First-principles data

In experiments on C4F12P2 (P-1), a = 5.297, b = 6.816, c = 8.028 Å (173 K, X-ray structure determination, on the paper's own axes). triclinic C4F12P2 in P-1, triclinic was studied in r2SCAN+D3(BJ) (remark: doubtful), where its unit cell dimension a equals 5.060 Å, its b-axis length equals 6.715 Å and its unit-cell parameter c equals 7.993 Å.
Within LDA, ZnSiN2 in R3m is found to have a hole effective mass (harmonic mean over directions) of 0.668 m_e.
orthorhombic VSc3O4Br4 in Fmm2, orthorhombic (at 3 GPa) was studied in vdW-DF2, where its mean atomic volume equals 19.7 Å^3/atom.
Within LDA, B2 GaCo (biaxially strained by +3% in the (111) plane) (remark: without LO-TO splitting) is found to have a highest optical phonon frequency at Γ of 270 cm⁻¹.
Within PBEsol+SOC, rhombohedral SnCoNa2I6 in R3, rhombohedral is found to have a highest spin moment of any atom of 1.944 μB and a largest orbital moment magnitude on any atom of 0.285 μB.
K2CdThTeS3 in Pm was studied in r2SCAN+D4, where its hole effective mass (harmonic mean over directions) equals 0.577 m_e and its mixing energy relative to K2CdThTe4 and K2CdThS4 in the P2/m structure equals -7.323 meV atom⁻¹.
rhombohedral RuLaBa2O6 in R-3, rhombohedral (ε_biax = +1.5% in the (0001) plane, all other strains zero) was studied in r2SCAN (remark: not the ground state; without LO-TO splitting), where its highest optical phonon frequency at Γ equals 710 cm⁻¹.
Within DD-r2SCANH, cubic Li4HF3 in Pm-3m, cubic is found to have a calculated minimum direct band gap of 11.49 eV.